First-principles data

## 4H-SiC
GFN1-xTB (tight binding) results
energy relative to the R3m phase: 4.22 meV atom⁻¹

## zinc-blende AlAs, -1.6% equibiaxial strain in (110)
DFT-r2SCAN results
mh* (harmonic average over directions): 0.274 mₑ
strain energy: 6.116 meV atom⁻¹
mean biaxial stress (tension positive): -2.670 GPa

## TiTaC2 [R-3m, No. 166]
DFT-PBE results
mean atomic volume: 10.7 Å^3/atom

## KMnP [P4/nmm, No. 129]
DFT-PBE results
remark: not the ground state
lattice parameter along the a axis: 3.794 Å
unit cell dimension c: 10.67 Å
density: 2.704 g/cm³
average nearest-neighbor distance: 2.614 Å
d_min(K–first shell): 3.276 Å
longest K bond length in the first coordination shell: 3.794 Å
measured: a = 4.235 Å (powder, 12 K, neutron diffraction)

## InAlO3 [Pm-3m], at 4 GPa
SevenNet-0 (machine-learned potential) results
mean atomic volume: 10.0 Å^3/atom

## TaNb4CN4 [Amm2]
rev-vdW-DF2 results
mean atomic volume: 11.1 Å^3/atom

## PtNiGe [I-4m2], -2.25% biaxial strain in the (001) plane, other dimensions held
SevenNet-l3i5 (machine-learned potential) results
strain energy: 14.89 meV atom⁻¹
mean biaxial stress (tension positive): -7.322 GPa

## MnPt5Ni6 [P4/mmm, No. 123], -1% equibiaxial strain in (001)
DFT-r2SCAN results
DOS near EF (about ±0.4 eV): 0.944 states/eV per atom
electron spin polarization in an energy window around EF: -53.29 %
largest local spin magnetic moment μ_spin: 3.756 μB
strain energy: 2.096 meV atom⁻¹
mean biaxial stress (tension positive): -2.333 GPa

## HfSnS2Se2 [P2/m, No. 10], +1% equibiaxial strain in (100)
DFT (LDA) results
N(EF): 0.180 states/eV per atom

## In7GaZrSe7 [P3m1]
DFT-r2SCAN results
remark: doubtful: it includes the strain energy of another functional's geometry
formation enthalpy: -0.54 eV/atom

## Y6SiC2Pb [P4/mmm, No. 123]
DFT-PBE results
N(EF): 0.424 states/eV per atom

## In4Te2SeS [P3m1, No. 156]
PET-OMAD-S+D3(BJ) (machine-learned potential) results
remark: without LO-TO splitting
ω_max(Γ): 245 cm⁻¹

## CuZnAlSb2 [Pmmm, No. 47]
DFT-PBE results
formation enthalpy: 0.21 eV/atom

## HfCo6Si2Ge4 [P-6m2, No. 187]
MACE-MPA-0 (machine-learned potential) results
isotropic shear modulus μ (Hill approximation): 95.72 GPa
polycrystalline Young's modulus (Hill): 244.9 GPa
elastic constant C11: 299.7 GPa
elastic constant C12: 112.0 GPa
elastic constant C13: 103.9 GPa
elastic constant C33: 444.9 GPa

## Re2Se3Te [P3m1, No. 156], keeping the W2Se3Te lattice
DFT (LDA) results
magnetization M: 0.00 μ_B/atom

## TlAl [Cmmm]
DFT-r2SCAN results
DOS near EF (about ±0.2 eV): 0.428 states/eV per atom
⟨vF⟩: 14.24 10⁵ m/s

## NaLiClBr [R3m, No. 160], pressurized to 1.5 GPa
GW (G₀W₀@PBE) results
calculated minimum direct energy gap: 7.156 eV

## Cu2H2OS [Pm], -0.8% uniaxial strain along [010]
DFT-PBE results
mean ε_trans: 0.389 %

## In6PAs5 [P3m1, No. 156]
DFT-r2SCAN results
remark: doubtful: the gap is so narrow that the bands may be inverted
mh* (harmonic average over directions): 0.051 mₑ

## Li2BiPF12 [P-1], on the lattice of Li2BiAsF12
HSE06@PBE results
calculated minimum direct energy gap: 4.573 eV

## Lu2FeCoC2 [Pmmm, No. 47], +2.4% equibiaxial strain in (100)
DFT-PBEsol results
longest Fe bond length in the first coordination shell: 1.845 Å
perpendicular strain ε⊥ along the (100) normal: -0.639 %

## MgSO4 [I-4, No. 82]
MACE-MPA-0 (machine-learned potential) results
mean atomic volume: 17.9 Å^3/atom
measured: MgSO4 (Pnma): volume = 11.35 Å³/atom (diffraction)

## matlockite-type PbFBr
DFT-PBEsol results
electron band mass: 0.45 mₑ

## CuSe [P42/mmc, No. 131]
optB88-vdW results
mean atomic volume: 21.3 Å^3/atom
measured: CuSe (P63/mmc): volume = 19.31 Å³/atom (diffraction)